First-principles data

crystal; space group; case; theory; remark; result; measured
ordered Cd0.4Hg0.4Zn0.2S; #119; -1.5% (001) biaxial strain, out-of-plane dimension fixed; DFT (PBEsol); without LO-TO splitting; maximum zone-center phonon frequency (no LO-TO splitting) 305 cm^-1; -
4H-SnS2; P63mc; at 2 GPa; HSE06+D3(BJ); -; theoretical energy band gap 1.93 eV; SnS2 (4-layer polytype, P63mc) at ambient pressure: band gap = 2.22 eV (optical absorption)
LaTaO4; #36; -; r2SCAN meta-GGA; -; "lattice parameter a 3.952 angstrom; lattice parameter b 14.71 angstrom; cell length c 5.649 angstrom; calculated density 7.763 g/cm³; mean nearest-neighbour distance 2.021 angstrom"; a = 3.948, b = 14.688, c = 5.679 Å (diffraction, on the paper's own axes)
AuNi5Sn2; #139; -; r2SCAN meta-GGA; -; "calculated density 11.13 g/cm³; mean nearest-neighbour distance 2.650 angstrom; lattice parameter a 5.483 angstrom; cell length c 7.225 angstrom; mean bond length between the Au site and its 12 nearest neighbours 2.680 angstrom"; -
ZnFeSb; P4/nmm; -; PET-OMat-S (machine-learned potential); -; "elastic tensor component C44 46.46 GPa; Hill-averaged Poisson ratio 0.264; longitudinal sound velocity vl (polycrystalline) 4.660 km/s; speed of sound (shear waves, polycrystal) 2.637 km/s; elastic-constant Debye temperature TD 341.8 K"; -
CuIr3; #65; under uniaxial strain of +1.2% in the [100] direction; LDA+SOC; -; theoretical energy band gap 0.00 eV; -
sperrylite (PtAs2); -; -; DFT (PBEsol); without LO-TO splitting; maximum zone-center phonon frequency (no LO-TO splitting) 281 cm^-1; -
ordered Ba0.5Ca0.5CuP; #164; -; r2SCAN meta-GGA; -; lowest Γ-point phonon frequency excluding acoustic modes (imaginary reported as negative) 90.34 cm^-1; -
IrPtSi2; Pmc21; -; HSE06 hybrid DFT; -; theoretical energy band gap 0.00 eV; -
ZrCo2P2; #164; under 1.5 GPa pressure; r²SCAN+rVV10; -; DOS near EF (about ±0.2 eV) 0.801 states/eV per atom; -
SbSeI; P3m1; -; DFT-LDA; -; cell volume per atom 30.5 A^3/atom; SbSeI (Pnma): volume = 31.15 Å³/atom (diffraction)
Bi4PdRh; P2/m; -; PET-MAD-S 1.6 (machine-learned potential); doubtful: the cell and its end members may not have kept one structure; energy relative to the composition-weighted average of Bi2Pd and Bi2Rh in their I4/mmm forms 1.095 meV atom⁻¹; -
In2MnZnF6; Fm-3m; +1% biaxial strain in the (110) plane; r2SCAN meta-GGA; -; "maximum local spin moment 4.432 μ_B; strain energy 0.865 meV atom⁻¹; ⟨σ∥⟩ (tension positive) 0.953 GPa"; -
hexagonal Co3N; -; biaxial ε∥ = -0.75%, (11-20) plane; DFT (PBEsol); without LO-TO splitting; maximum zone-center phonon frequency (no LO-TO splitting) 604 cm^-1; -
Ba2SrW2O9; R-3m; +2.25% shear strain between [1-100] and [0001]; BLYP; -; "strain energy 0.965 meV atom⁻¹; σ_shear 0.924 GPa"; -
GaZn5; P-3m1; -; vdW-DF3-opt2; -; DOS near EF (about ±0.2 eV) 0.273 states/eV per atom; -